First-principles data

Cu$_2$PbS$_4$Zn [No. 121]
functional: WC
calculated bandgap energy: 0.00 eV

TiTa2Co9 [P4/mmm], at 7.5 GPa
functional: GGA-PBEsol
calculated bandgap energy: 0.00 eV

GeO$_6$Si$_2$ [No. 21], +0.8% equibiaxial strain in (001)
functional: BLYP
calculated bandgap energy: 4.68 eV

AgBr$_2$F$_2$Sb [No. 99], +1% equibiaxial strain in (001)
functional: LDA
remark: doubtful: it relaxed to a cell whose proportions differ from the given one's by over 8%
calculated bandgap energy: 0.00 eV

1T-HfS$_2$ [No. 164]
functional: HSE06@PBE
calculated bandgap energy: 1.75 eV
lab value: band gap 2.01 eV (CdI2-type layered hexagonal, single crystal, 300 K, optical absorption)

AlFeLa$_2$O$_6$ [No. 148], +1.5% equibiaxial strain in (0001)
functional: HSE
remark: not the ground state
calculated bandgap energy: 3.58 eV

beta-tridymite SiO2 [P63/mmc]
functional: GW (G0W0 from PBE)
calculated bandgap energy: 8.50 eV
lab value: SiO2 (quartz, P3121): band gap 9.0 eV (approximate)

BaO$_6$SnSrTi [No. 47]
functional: LDA
calculated bandgap energy: 2.82 eV

InLiO [P4222], at 6 GPa
functional: GGA-PBE
calculated bandgap energy: 0.00 eV

scheelite-type O$_4$SiZr, -1% equibiaxial strain in (001)
functional: HSE06@PBE
calculated bandgap energy: 6.37 eV
lab value: unstrained O4SiZr (I41/amd): band gap 7.1 eV (estimate from synchrotron-excited luminescence spectra)

Hf$_2$NiSi$_8$Ti [No. 6], +3% equibiaxial strain in (001)
functional: GGA-PBEsol
calculated bandgap energy: 0.00 eV

InAlSeTe [P3m1], on the lattice of InGaSeTe
functional: rev-vdW-DF2
calculated bandgap energy: 0.36 eV